DFT results

| Formula | Symmetry | Case | lab value | Theory | Remark | Result |
|---|---|---|---|---|---|---|
| monoclinic Sc5RbTe4Se4 | No. 8 | - | - | SOGGA | - | calculated energy band gap 0.43 eV |
| tetragonal Pt4Mo (100) | No. 87 | t_film = 12.4 Å | - | r2SCAN meta-GGA | - | work function 5.27 eV |
| Au2Zr | - | (100)-oriented film, t ≈ 7 Å, outermost Au atoms replaced with Cu | - | DFT (PBEsol) | - | density of states N(E) averaged over approximately E_F ± 0.2 eV 0.689 states/eV per atom; spin polarisation near the Fermi level 22.41 %; maximum spin magnetic moment on a single atom 0.390 μB |
| rhombohedral Ag6Au8Pt (10-11) | No. 148 | t_film = 11.7 Å | - | r2SCAN meta-GGA | - | E_surf 0.97 J m⁻² |
| hexagonal Al3RuTa2 (10-10) | No. 194 | t_film = 8.8 Å | - | r2SCAN meta-GGA | - | E_surf 1.96 J m⁻² |
| tetragonal Zn4CaSi3 | No. 123 | arsenic at the silicon position (5-fold site), dopant: As, 16.7% | - | HSE12s | - | density of states N(E) averaged over approximately E_F ± 0.4 eV 0.163 states/eV per atom |
| chalcopyrite InAgS2 | No. 122 | bismuth at the sulfur position, sublattice concentration 1/16 | - | mTASK | - | net spin magnetization integrated over the cell 1 μB; maximum spin magnetic moment on a single atom 0.370 μB |
| tetragonal ZrCuP2 | No. 129 | gold at the copper position, sublattice concentration 1/8 | - | SevenNet-l3i5 (machine-learned potential) | - | substitution energy E_sub 0.87 eV |
| Magnéli phase Ti5O9 | - | magnesium at the titanium position (site 1 of 6), sublattice concentration 1/10 | - | r2SCAN meta-GGA | - | density of states N(E) averaged over approximately E_F ± 0.4 eV 0.363 states/eV per atom; spin polarisation near the Fermi level 45.59 %; net spin magnetization integrated over the cell 1.998 μB; maximum spin magnetic moment on a single atom 0.348 μB |
| tetragonal La5PSe4 (100) | No. 139 | t_film = 8.5 Å | - | DFT (PBEsol) | - | work function 2.55 eV |
| In2Zr | - | (001)-oriented film, t ≈ 14 Å, outermost In atoms replaced with Al | - | HSE06 hybrid DFT | - | work function 3.95 eV |
| orthorhombic CaO2 (100) | No. 33 | t_film = 10.5 Å | - | r2SCAN meta-GGA | - | valence band maximum below the vacuum level 4.36 eV |
| rhombohedral SiSbTe3 | No. 148 | - | band gap = 0.6 eV (powder, optical absorption edge) | HSEsol | - | calculated energy band gap 0.72 eV |
| IrTiSc | - | (001)-oriented film, approximately 8 Å thick, indexed in the ordered unit cell, with Y on the outermost Sc sites | - | HSE06 hybrid DFT | doubtful | work function 2.91 eV |
| tetragonal In4RhSc5 (110) | No. 123 | t_film = 8.9 Å | - | HSE06 hybrid DFT | - | maximum spin magnetic moment on a single atom 0.180 μB |
| monoclinic TiZrMgO5 | No. 8 | neutral titanium-on-zirconium antisite (site 1 of 2), 48-site supercell, all Δμ = 0 relative to the elemental phases | - | r2SCAN+D3(BJ)-ATM | - | E_form 0.74 eV |
| Mg4NiCu | P4/mcc | - | - | rev-vdW-DF2 | - | density of states N(E) averaged over approximately E_F ± 0.4 eV 0.380 states/eV per atom |
| V2CSn MAX phase (11-20) | - | t_film = 7.7 Å | - | HSE06 hybrid DFT | - | calculated energy band gap 0.00 eV |
| L12 Fe3Ge | - | - | ordered moment = 2.2 μB (for Fe, by magnetisation measurements) | HSE12 | - | density of states N(E) averaged over approximately E_F ± 0.4 eV 0.341 states/eV per atom; spin polarisation near the Fermi level -47.13 %; maximum spin magnetic moment on a single atom 3.054 μB |
| monoclinic Al8CuRh2 | No. 12 | - | - | HSE06 hybrid DFT | - | density of states N(E) averaged over approximately E_F ± 0.4 eV 0.244 states/eV per atom |
| hexagonal La2RbCsO4 | No. 187 | strontium at the lanthanum position, sublattice concentration 1/8 | - | r2SCAN meta-GGA | - | length of lattice vector a 3.750 Å; c-axis length 13.42 Å; average of the 6 shortest interatomic distances from the doping site 2.561 Å; relative change in volume per atom -0.090 % |
| YScO4 | Cm | Ca substituting for Y, 1 in 4 | - | DFT-LDA | - | net spin magnetization integrated over the cell 1 μB; maximum spin magnetic moment on a single atom 0.106 μB |
| trigonal GaCu4Pt (11-20) | No. 164 | t_film = 4.1 Å | - | SG4 | doubtful: it includes the strain energy of another functional's geometry | E_surf 1.51 J m⁻² |
| KZnP | P-6m2 | (11-20) surface, 6.0 Å film | - | DFT-LDA | - | E_surf 0.83 J m⁻² |